Computed values

palladium diarsenide (space group Pa-3, No. 205) by r2SCAN+rVV10 → volume 18 Å3/atom [experiment: volume = 17.81 Å³/atom (diffraction)]
sodium indate (space group R-3m, No. 166) by HSE06 → volume 12 Å3/atom
Cs2As4O7 (space group Imm2, No. 44) by r2SCAN+rVV10 → volume 22 Å3/atom
HfMnP2 (space group P-3m1) by r2SCAN → volume 17 Å3/atom
InCdPd2 (space group Fm-3m, No. 225) by r2SCAN → volume 17 Å3/atom
β-copper monoiodide (space group P-3m1, No. 164), spin-unpolarized by r2SCAN+D4 → volume 27 Å3/atom [experiment: CuI (F-43m): volume = 29.08 Å³/atom (diffraction)]
AcLiSb2Se (space group P4/nmm, No. 129) by r2SCAN+rVV10 → volume 27 Å3/atom
WCo2P3 (space group P-6m2) by r2SCAN → volume 13 Å3/atom